| Formula | Symmetry | Case | measured | Method | Remark | Result |
|---|---|---|---|---|---|---|
| AgSbSe₂ | #62 | lattice fixed to that of AgSbS₂ | unstrained AgSbSe2 (Fm-3m): band gap = 0.58 eV (298 K) | HSE | - | theoretical band gap 1.28 eV |
| TiPt₂Se₅Te | #8 | - | - | optB88-vdW | - | formation energy -0.55 eV/atom |
| RbLiSeO₄ | #216 | - | - | WC | doubtful | hole mass (harmonic mean over directions) 2.422 m_e |
| Zr₃NbN₂ | #38 | - | - | PBEsol+DMFT | - | largest lasting moment of a d shell in the paramagnet 0.066 μB; largest instantaneous moment of a d shell 1.698 μB; mass enhancement of the quasiparticles 1.039 |
| VH4O2BrCl | Cm | - | - | r²SCAN | not the ground state | magnetic moment 0.33 μB/atom |
| Mg4Zn2GeO8 | I4/mmm | - | - | r2SCAN+D3(BJ)-ATM | - | volume 9.9 Å³/atom |
| CdHg₂SnTe₄ | #82 | - | - | rev-vdW-DF2 | - | electron effective mass 0.21 m_e |
| CaMg₃Se₄ | #8 | [010] axis strained uniaxially by -3.6% | - | GGA-PBEsol | - | static dielectric constant 7.3 |
| Ca₂YLuCo₄Ge₄ | #12 | - | - | PET-OMat-S (machine-learned potential) | - | shear modulus (Hill average) 27.54 GPa; Young's modulus (Hill average) 73.35 GPa; highest zone-centre vibration of the computed cell 236.4 cm⁻¹; Poisson's ratio (Hill average) 0.332; longitudinal speed of sound in a polycrystal 4.111 km/s; transverse speed of sound in a polycrystal 2.064 km/s |
| Sr₄Se₂BrCl₃ | #8 | - | - | PBEsol+D3(BJ) | doubtful: it includes the strain energy of another functional's geometry | formation energy -2.37 eV/atom |
| 4H-ZnS | - | under 5 GPa pressure | ZnS (4H, P63mc) at ambient pressure: band gap = 3.85 eV | evGW@r2SCAN | - | theoretical band gap 4.33 eV |
| CdZnO₂ | #21 | - | - | HISS | - | theoretical smallest direct gap 2.283 eV |
| ZnPbSn2P3Sb | P1 | -1% biaxial strain in the (100) plane | - | PET-OMAD-S (machine-learned potential) | - | lowest optical phonon at the zone centre (negative if imaginary) 50.40 cm⁻¹ |
| Mn6InGaC2 | Fm-3m | - | - | r²SCAN | - | volume 13.0 Å³/atom |
| Ba₂LaSbO₆ | #12 | - | - | r2SCAN+D3(BJ)-ATM | - | lowest optical phonon at the zone centre (negative if imaginary) 42.56 cm⁻¹; mean electronic relative permittivity 4.015; long-wavelength refractive index (mean over directions) 2.004 |
| CsInBr₃ | #44 | (001) biaxial strain, ε_∥ = -4.5%, ε_⊥ = 0 | - | r2SCAN+rVV10 | - | theoretical band gap 2.99 eV |
| ScIrRh6 | Fm-3m | - | - | r²SCAN | - | lattice constant a 7.684 Å; density 12.51 g/cm³; mean distance to the nearest neighbour 2.717 Å |
| SnGeO4 | I-4m2 | -0.8% biaxial strain in the (001) plane | - | GGA-PBEsol | - | energy relative to the unstrained cell 1.264 meV/atom; mean in-plane stress, positive in tension -1.936 GPa |
| CsCuTe | P63/mmc | - | - | BEEF-vdW | - | formation energy -0.62 eV/atom |
| PSI | #12 | - | - | r2SCAN+D3(BJ) | - | formation energy -0.20 eV/atom |
| PdAuCu | #107 | - | - | SevenNet-l3i5 (machine-learned potential) | - | lowest optical phonon at the zone centre (negative if imaginary) 106.9 cm⁻¹ |
| TaNi₆Cd | #123 | - | - | N12 | - | volume 12.2 Å³/atom |
| theta-Al₂O₃ | - | [010] axis strained uniaxially by -1% | unstrained Al2O3 (phase not stated): static permittivity = 10 (alumina) | r²SCAN | - | static dielectric constant 8.2 |
| Lu₂ScF₉ | #148 | - | - | GGA-PBEsol | - | volume 13.1 Å³/atom |
| C₂BrNO | #2 | under 4.5 GPa pressure | - | rVV10 | without LO-TO splitting | highest zone-center phonon 2217 cm-1 |
| Mg₄STe₃ | #31 | - | - | HSE | - | theoretical band gap 3.31 eV |
| CsRbAu₂Br₂F₄ | #8 | lattice fixed to that of CsRbAu₂Cl₂F₄ | - | PET-MAD-S 1.6 (machine-learned potential) | - | lowest optical phonon at the zone centre (negative if imaginary) 30.73 cm⁻¹ |
| BaYAg₄ | #12 | - | - | HSE | - | volume 26.4 Å³/atom |
| La₂AsS | #123 | - | - | r²SCAN | - | density of states within about 0.2 eV of the Fermi level 0.380 states/eV per atom; mean Fermi velocity 6.722 10⁵ m/s; shear modulus (Hill average) 45.09 GPa; Young's modulus (Hill average) 113.1 GPa; elastic constant C11 132.8 GPa; elastic constant C12 71.83 GPa |
| α-quartz SiO₂ | #154 | [0001] axis strained uniaxially by +0.5% | unstrained SiO2 (P3221): volume = 12.56 Å³/atom (diffraction) | Tersoff (force field) | - | volume 13.8 Å³/atom |
| ZrAlB₄ | #51 | periodic 2/2 multilayer | - | HSE | - | theoretical band gap 0.00 eV |
| VHfTaO6 | P42nm | - | - | GGA-PBEsol | - | volume 11.4 Å³/atom |